DFT results

Rh₂Bi (#225)
functional: r2SCAN
calculated electronic band gap: 0.00 eV

Hf₂ZrTi₂N₅ (#44), -0.8% biaxial strain in the (100) plane
functional: LDA
calculated electronic band gap: 0.00 eV

HfS2, sheet
functional: revPBE
calculated electronic band gap: 1.16 eV

CuP₂SbSe₆ (#163), -0.8% biaxial strain in the (11-20) plane
functional: PBE0
calculated electronic band gap: 2.10 eV

ScTaO₄ (scandium tantalate) (#36)
functional: revTPSS
calculated electronic band gap: 3.53 eV

Bi₂Sb₂As₃Br₃ (#8), -3.6% uniaxial strain along [010], other dimensions held
functional: LDA
calculated electronic band gap: 0.00 eV

alpha-gallium phosphate
functional: r²SCAN+D3(BJ)-ATM
calculated electronic band gap: 5.45 eV
measured: band gap 7.1 eV

WMoS₄ (#6), -1% biaxial strain in the (001) plane
functional: HSE06@PBE
calculated electronic band gap: 1.38 eV
measured: unstrained WMoS4 (alloy, P63/mmc): band gap 1.4 eV (photoluminescence at ambient conditions)

t-hafnium oxide, at 8 GPa
functional: PBE0@PBE
calculated electronic band gap: 7.16 eV
measured: HfO2 (amorphous) at ambient pressure: band gap 5.7 eV (electron energy loss spectroscopy)

Ge₃Si₅ (#8), at 6 GPa
functional: GFN1-xTB (tight binding)
remark: doubtful: the gap is so narrow that the bands may be crossed or inverted
calculated electronic band gap: 0.09 eV

WMo3O12 (Pm), -1.2% biaxial strain in the (001) plane
functional: PBEsol
calculated electronic band gap: 1.10 eV

In8P7As (R3), -3.6% uniaxial strain along [0001], other dimensions held
functional: PBE0@PBE
remark: doubtful: the step to a band edge, which was taken from another method's bands, may not hold here
calculated electronic band gap: 0.42 eV